First-principles data

According to r2SCAN+D3(BJ), monoclinic As2Se3 in P21/c has a unit-cell parameter a of 4.340 Å, a lattice parameter b of 9.997 Å and a c-axis length of 12.79 Å. Experiment gives As2Se3 (P21/c) a = 4.284 Å (X-ray diffraction, on the paper's own axes).
According to optB88-vdW, tetragonal Ta2Ni4AlGe5 in I4/mmm, #139 (remark: doubtful: it includes the strain energy of another functional's geometry) has a TaNi2Al3–TaNi2Ge3 mixing energy (P4/mmm endmembers as reference) of -3.021 meV/atom.
At the HSE06 hybrid DFT level, orthorhombic SrCaMg2Zn2Ge4 in C222, #21 (remark: doubtful: it includes the strain energy of another functional's geometry) shows a ΔHf of -0.4 eV/atom.
According to r2SCAN+rVV10, Cr replacing Fe (site 3 of 5) in tetragonal Fe14AlSi in P4/mmm, #123 (1 in 28) (remark: doubtful) has an average DOS within approximately ±0.4 eV of the Fermi level of 0.617 states/eV per atom, a degree of spin polarisation around EF of -41.92 %, a net spin magnetisation per cell of 66.33 μB and a max. atomic spin moment ms of 2.848 μB.
At the HSE06 hybrid DFT level, the (11-20) face of rhombohedral SrAg2Zn in R3m, #160 (4.5 Å film) (remark: doubtful: it includes the strain energy of another functional's geometry) shows a surface energy per unit area of 0.6 J m⁻².
At the r2SCAN meta-GGA level, the (100) face of orthorhombic CoPt2Cu4 in Immm, #71 (6.7 Å film) shows a mean nearest-neighbor separation of 2.510 Å, a slab thickness between the outermost nuclei of 5.218 Å and a minimum interatomic distance of 2.444 Å.
At the r2SCAN meta-GGA level, the (010) surface of Sc2Ag2SnS6 in C2/m (11.2 Å film) shows an electron affinity χ of 4.3 eV.
According to PET-OMat-S (machine-learned potential), rhombohedral LaNiCu2 in R3m, #160 has an isotropic shear modulus μ (Hill approximation) of 25.84 GPa, a polycrystalline Young's modulus (Hill) of 69.90 GPa, an elastic stiffness constant C11 of 137.6 GPa, an elastic stiffness constant C12 of 65.23 GPa, an elastic stiffness constant C13 of 51.08 GPa and an elastic stiffness constant C33 of 108.8 GPa.
According to DFT (PBEsol), the (10-10) face of hexagonal Y2ScGa6 in P6/mmm, #191 (19.0 Å film) has a surface energy per unit area of 1.3 J m⁻².
According to EV93, tetragonal MgAgBi in P4/nmm, #129 has an average DOS within approximately ±0.2 eV of the Fermi level of 0.203 states/eV per atom.
According to MACE-MPA-0+D3(BJ) (machine-learned potential), Sb replacing Bi (site 2 of 3) in trigonal Bi2Te in P-3m1, #164 (1 in 24) has an energy of substitution of 0.3 eV.
At the DFT (PBEsol) level, orthorhombic MgPd6Ag5 in Cmmm, #65 shows a min. optical phonon freq. at Γ (imag. as negative) of 97.26 cm⁻¹.